Calculated properties

With r2SCAN+rVV10, we obtain for gypsum (CaSO4·2H2O) a net magnetic moment of 0.00 μB per atom.
Calculations on Tb4Ni5Ga3 (space group Pm) with PBE (remark: 4f moments left out) yield a net magnetic moment of 0.00 μB per atom.
Calculations on K2LiOI (space group P4_2/mnm) with the learned potential PET-MAD, at its own relaxed structure and not DFT's yield a volume by a learned potential of 27.19 Å³ per atom, a formation energy by a learned potential of -1.541 eV per atom and an energy above rivals by a learned potential of 152 meV per atom.
With r2SCAN+rVV10, we obtain for Hf3NiN (space group Cmcm) a net magnetic moment of 0.00 μB per atom.
Calculations on KInTe2 (space group I-4m2) with r2SCAN+rVV10 yield a net magnetic moment of 0.00 μB per atom.
With PBE, we obtain for Ba2LuNbO6 (space group Fm-3m) a formation energy of -3.10 eV per atom.
Calculations on Eu2NBr (space group P-3m1) with r2SCAN+U yield an energy of the trivalent state above the divalent one of 0.87 eV per ion and a shrinkage in volume from the divalent to the trivalent state of 9.0 %.
Calculations on Tl3BS3 (space group C2/c) with r2SCAN yield a density of 6.24 g/cm³, an energy above competing phases of 27 meV/atom and a cohesive energy of 3.54 eV/atom.
In the lab, Rb2MnCl4 (I4/mmm) shows an ordered moment of 4.4 μB (tetragonal, for Mn, 4.2 K). With r2SCAN+U, we obtain for Rb2MnCl4 (rubidium tetrachloromanganate(II)) (space group I4/mmm) a largest atomic moment of 4.47 μB, a magnetisation of 0.00 T and a lead of parallel spins over the best other order of -30 meV per magnetic atom.
Calculations on PbTh3O7 (space group P2_1/m) with r2SCAN yield a formation energy of -3.60 eV per atom.
With r2SCAN, we obtain for LuZr2N2 (space group R-3m) a largest atomic moment of 0.05 μB, a magnetisation of 0.06 T, a size of the spin polarisation at Fermi level of 39 % and a lead of parallel spins over the best other order of 3 meV per magnetic atom.
Calculations on MgGa4 (space group I4/m) with PBE yield a shear modulus of 6 GPa and a Young's modulus of 17 GPa.
As measured, Sr3Co2O6 (R-3c) has a saturation moment per atom of 0.4091 μB (powder, in a saturating field, SQUID magnetometry). With r2SCAN+U, we obtain for Sr3Co2O6 (space group C2/c) a net magnetic moment of 0.00 μB per atom.
Calculations on Mg2TaN3 (space group C2/c) with HSE06 yield a theoretical least direct gap of 2.15 eV, a density of 7.33 g/cm³ and an energy above competing phases of 15 meV/atom.
Calculations on LaMnRuO6 (space group P312) with r2SCAN+U yield a largest atomic moment of 2.58 μB, a magnetisation of 0.00 T and a lead of parallel spins over the best other order of -59 meV per magnetic atom.
When Lu2CdS4 (Fd-3m) is measured, the density is 5.91 g/cm³ (spinel, calculated from lattice parameters). Calculations on spinel Lu2CdS4 with r2SCAN yield a density of 5.80 g/cm³, an energy above competing phases of -23 meV/atom and a cohesive energy of 4.99 eV/atom.
Calculations on Sr2CrRuO6 (space group R-3) with r2SCAN+rVV10 yield a formation energy of -2.49 eV per atom.
Calculations on TeSe2 (space group P-3m1) with rev-vdW-DF2 yield a formation energy of -0.02 eV per atom.
With r2SCAN+rVV10, we obtain for RbMgBi (space group P4/nmm) a formation energy of -0.62 eV per atom.
Calculations on Co5O9 (space group Immm) with r2SCAN yield a largest atomic moment of 0.68 μB, a magnetisation of 0.36 T, a size of the spin polarisation at Fermi level of 38 % and a lead of parallel spins over the best other order of 16 meV per magnetic atom.
Calculations on TlSiBO4 (space group R-3) with PBE yield a formation energy of -2.23 eV per atom.
Calculations on BaNb2P2 (space group I4/mmm) with r2SCAN yield a density of 5.72 g/cm³, a cohesive energy of 5.34 eV/atom and a states at Fermi level of 0.42 per eV per atom.
With r2SCAN+U, we obtain for MnCrVO6 (space group P-1) a lead of parallel spins over the best other order of -1 meV per magnetic atom.
With r2SCAN, we obtain for Co3TaMo4N8 (space group P6_3/mmc) a volume of 9.7 Å³ per atom.